Simulation summary

* Ba₂Zn₂O₂SeTe(112̄0) (P3m1), film 4.2 angstroms in thickness: HSE06 surface energy per unit area 0.34 J/m2
* Ga₃AlN₄(112̄0) (R3m), film 7.9 angstroms in thickness: r2SCAN+D4 electron affinity 3.71 eV
* CaAu₈Al₄ (C2/m): r2SCAN cell length a 10.66 Å, b 9.097 Å, lattice constant c 5.549 Å
* Hf₃PtS₈, neutral Pt on the Hf site (PtHf) (site 1 of 2) in a sheet, 36-atom cell, μ_i = μ_i(pure element): r2SCAN formation energy E_f 4.21 eV
* barium fluorozirconate (Cmme): PET-MAD-S 1.6 (machine-learned potential) V/N 15.0 Å^3/atom [experimental value: volume 15.02 Å³/atom (293 K, diffraction)]
* Ba₄N₂HBr (R3̄m): HISS electron effective mass m* 0.73 m₀
* L12 FePd₃ (Pm3̄m), Mo atom occupying a Fe lattice site (MoFe), site fraction 1/8: MS-PBEl near-Fermi-level density of states (DOS, window half-width ≈ 0.4 eV) 0.811 states/eV per atom, spin polarization ratio near the Fermi energy -38.41 %, maximum local spin moment 3.538 μ_B
* ZrPtGe (Pnma): mBEEF near-Fermi-level density of states (DOS, window half-width ≈ 0.4 eV) 0.253 states/eV per atom
* Sr3Ir4Sn4 (I-42m), neutral Sn vacancy, 33-atom cell: r2SCAN near-Fermi-level density of states (DOS, window half-width ≈ 0.4 eV) 0.510 states/eV per atom
* CsCl-type CoSi (Pm-3m), Cd substituting for Co, 1 in 16: r2SCAN ΔE_sub 5.60 eV
* IrRh (Pmmn): PBEsol near-Fermi-level density of states (DOS, window half-width ≈ 0.4 eV) 1.079 states/eV per atom
* Pd₅Ag₄(100) (I4/mmm), film 16.8 angstroms in thickness: LDA workfunction 4.76 eV
* VTaO₄ (I4̄m2): HSE06 near-Fermi-level density of states (DOS, window half-width ≈ 0.4 eV) 0.001 states/eV per atom, maximum local spin moment 1.670 μ_B
* Pt₂Te (P6₃/mmc): PBEsol V/N 19.2 Å^3/atom
* MoFeIr6 (P4/mmm), Nb substituting for Mo, 1 in 4: PET-OMat-S (machine-learned potential) (remark: not the ground state) ΔE_sub -0.85 eV
* orthorhombic strontium tin oxide (Pnma), Na atom occupying a Sr lattice site (NaSr), site fraction 1/8: r2SCAN ΔE_sub 5.29 eV
* Ti₂Co₂NiSi₄ (P3̄m1): HISS calculated energy band gap 0.00 eV
* Hg₂Zn₅S₆Te (R3m), Bi atom occupying a S lattice site (BiS) (site 2 of 6), site fraction 1/18: SevenNet-0 (machine-learned potential) ΔE_sub 1.12 eV
* tetragonal perovskite strontium hafnium oxide, Re atom occupying a Sr lattice site (ReSr), site fraction 1/6: vdW-DF-C09 total spin moment per cell 5 μ_B, maximum local spin moment 4.095 μ_B
* NpO2F2 (R-3m), sheet, 2 layers: mBEEF magnetic moment per atom 0.20 μB/atom
* NiAgCu₂In₂ (P3m1): r2SCAN near-Fermi-level density of states (DOS, window half-width ≈ 0.2 eV) 0.292 states/eV per atom
* barium metavanadate (C2/m), P atom occupying an O lattice site (P_O) (site 2 of 3), site fraction 1/36: PBEsol average nearest-neighbor distance at the 3-coordinate dopant site 2.531 Å, ΔV_atom/V_atom -0.315 %
* MnNiGe (Pnma): HSE06 (remark: doubtful: it includes the strain energy of another functional's geometry) formation energy from the elements -0.25 eV atom⁻¹
* GaAl₃As₃Sb(112̄0) (P3m1), film 6.1 angstroms in thickness: LDA VBM depth below vacuum 5.29 eV